MgTe in P-3m1 was studied in LDA (VWN), where its electron effective mass m* equals 0.27 m_0.
Na2AgTl3S6 in C2/m (+1.5% biaxial strain in the (001) plane) was studied in PBEsol, where its strain energy per atom equals 2.788 meV atom⁻¹ and its direction-averaged in-plane stress σip (positive for tension) equals 1.374 GPa.
Within optB86b-vdW, triclinic C11H12FIN4O3 in P1, #1 (at 2 GPa) is found to have a hole conductivity effective mass (directional harmonic mean) of 1.947 m_0.
Within vdW-DF-cx, PbSrBiSbO6 in F-43m (remark: without LO-TO splitting) is found to have a maximum zone-center phonon frequency (no LO-TO splitting) of 702 cm⁻¹.
Within PBEsol+DMFT, tetragonal Co4Rh5Zn in P4/mmm, #123 is found to have a largest screened d-shell local moment in the paramagnetic phase of 1.203 Bohr magnetons, a maximum short-time (τ = 0) d-shell moment of 1.799 Bohr magnetons and a quasiparticle mass enhancement factor m*/mb of 2.558.
Within HSE06+D3(BJ), C16H6N4O4 in P21 (at 1.5 GPa) is found to have a calculated lowest direct band-gap energy E_dir of 2.121 eV.
Ru2Ir3Ag3 in Pmm2 was studied in r²SCAN (remark: doubtful: it includes the strain energy of another functional's geometry), where its heat of formation equals 0.44 eV/atom.
Within HISS, orthorhombic Na2MnS2 in Ibam, #72 (in the Na2CoS2 lattice) (remark: doubtful: it relaxed to a cell whose proportions differ from the given one's by over 8%) is found to have a largest local magnetic moment (spin contribution) of 4.451 Bohr magnetons.
cubic TiReFe4 in F-43m, #216 was studied in PET-OMat-S (machine-learned potential) (remark: without LO-TO splitting), where its maximum zone-center phonon frequency (no LO-TO splitting) equals 379 cm⁻¹.
hexagonal TiMoP2 in P63/mmc, #194 was studied in PBEsol, where its elastic stiffness constant C33 equals 384.5 GPa, its elastic stiffness constant C44 equals 194.8 GPa, its Voigt-Reuss-Hill Poisson ratio ν_VRH equals 0.242, its speed of sound (longitudinal, polycrystalline) equals 7.615 km/s, its isotropic aggregate VS equals 4.445 km/s and its Debye temperature ΘD from the average sound velocity equals 603.8 K.
Within PBEsol, tetragonal MnPt7Si2 in I4/mmm, #139 (uniaxial [001] strain of -1%) is found to have a lattice constant a of 3.943 Å, a unit-cell edge length c of 19.26 Å, a crystallographic density Dx of 16.38 g/cc, a mean distance to the closest neighbouring atom of 2.498 Å, a shortest Mn nearest-neighbour distance of 2.771 Å and a first-shell Mn bond distance (max.) of 2.788 Å.
Within r²SCAN, R-Nb2O5 is found to have a cell volume per atom of 14.0 Å³ per atom. Experimentally, it has a volume of 14.64 Å³/atom (diffraction).
orthorhombic Cu2CdSiS2Se2 in Fmm2, #42 was studied in PBEsol, where its cell volume per atom equals 20.3 Å³ per atom.
hexagonal Ti4HfSiN2 in P-6m2, #187 was studied in r2SCAN+rVV10, where its cell volume per atom equals 13.4 Å³ per atom.
Within r²SCAN, orthorhombic Ta3Co4Ge2Si2 in Immm, #71 is found to have an electronic density of states near the Fermi level (within about 0.4 eV) of 0.472 states/eV per atom, a Voigt–Reuss–Hill shear modulus of 125.7 GPa, a VRH-averaged elastic modulus E of 319.0 GPa, a Voigt-Reuss-Hill Poisson ratio ν_VRH of 0.269, a speed of sound (longitudinal, polycrystalline) of 5.952 km/s and an isotropic aggregate VS of 3.346 km/s.
Within MACE-MPA-0 (machine-learned potential), trigonal CdHgSSe in P3m1, #156 (biaxial ε∥ = -2.4%, (0001) plane) is found to have a strain energy per atom of 7.731 meV atom⁻¹ and a direction-averaged in-plane stress σip (positive for tension) of -1.835 GPa.
La2Ni2SnSiC2 in P4mm was studied in PBEsol, where its cell volume per atom equals 17.1 Å³ per atom.
Within HSE06, Bi2S3 in P-421c is found to have a calculated lowest direct band-gap energy E_dir of 1.989 eV and a median ħω of optical transitions of 4.469 eV. When Bi2S3 (Pnma) is measured, the smallest direct gap is 1.7 eV (electrodeposited film).
MgAgGaSe3 in Cm was studied in PBEsol (remark: doubtful: the gap is so narrow that the bands may be inverted), where its hole conductivity effective mass (directional harmonic mean) equals 0.772 m_0.
Within r²SCAN, YbNiIn2 in Cmcm (-3% uniaxial strain along [010]) is found to have a uniaxial tensile stress (negative in compression) of -2.405 GPa.
tetragonal K2CdCl2Br2 in I4/mmm, #139 was studied in DD-RSH-CAM, where its calculated lowest direct band-gap energy E_dir equals 5.885 eV.
trigonal ordered In0.5Al0.5Sb in P3m1, #156 was studied in HSE06, where its calculated lowest direct band-gap energy E_dir equals 1.085 eV and its hole conductivity effective mass (directional harmonic mean) equals 0.153 m_0.
Within TASK, tetragonal CaAl2S4 in I422, #97 (uniaxial [100] strain of +0.8%) is found to have an electron effective mass m* of 0.56 m_0.
Within HSE06, Sr4In2Zn6Sn3Ge5 in Fmm2 (on the lattice of Sr4In2Au6Sn3Ge5) is found to have a calculated band gap of 0.00 eV.